Computed values

crystal	symmetry	case	expt.	method	remark	result
Sn3Ge5	P-43m	-	-	GFN1-xTB (tight binding)	without LO-TO splitting	highest Γ-point phonon frequency 230 1/cm
In3AlP2Sb2	P3m1	+0.5% biaxial strain in the (10-10) plane	-	LAK	-	average volume per atom 30.4 A^3/atom
ScPt2Pb	Cmcm	-	-	PBEsol	-	average DOS within approximately ±0.2 eV of the Fermi level 0.467 states/eV per atom; modulus of rigidity (Hill average) 35.33 GPa; VRH-averaged elastic modulus E 96.35 GPa; ν_VRH 0.364; longitudinal sound speed in the polycrystalline material 3.439 km/s; transverse elastic wave velocity in the polycrystal 1.592 km/s
β-beryllium oxide	-	-2% uniaxial deformation along [100]	unstrained BeO (P42/mnm): volume = 6.97 Å³/atom (diffraction)	r2SCAN-L	-	average volume per atom 7.1 A^3/atom
SrCd2Au2Al2	R-3m	-	-	optB88-vdW	-	average DOS within approximately ±0.2 eV of the Fermi level 0.414 states/eV per atom
BaAgAlF6	P312	P = 3 GPa	-	r2SCAN	-	electron band mass 0.61 m₀
Ni3InSnS2	R-3m	+1.5% biaxial strain in the (0001) plane, other dimensions held	-	HISS	-	calculated band gap E_g 0.00 eV
CAuClSe	Cmcm	(010) in-plane biaxial strain of -0.5%	-	HSE06+D3	-	electron band mass 0.80 m₀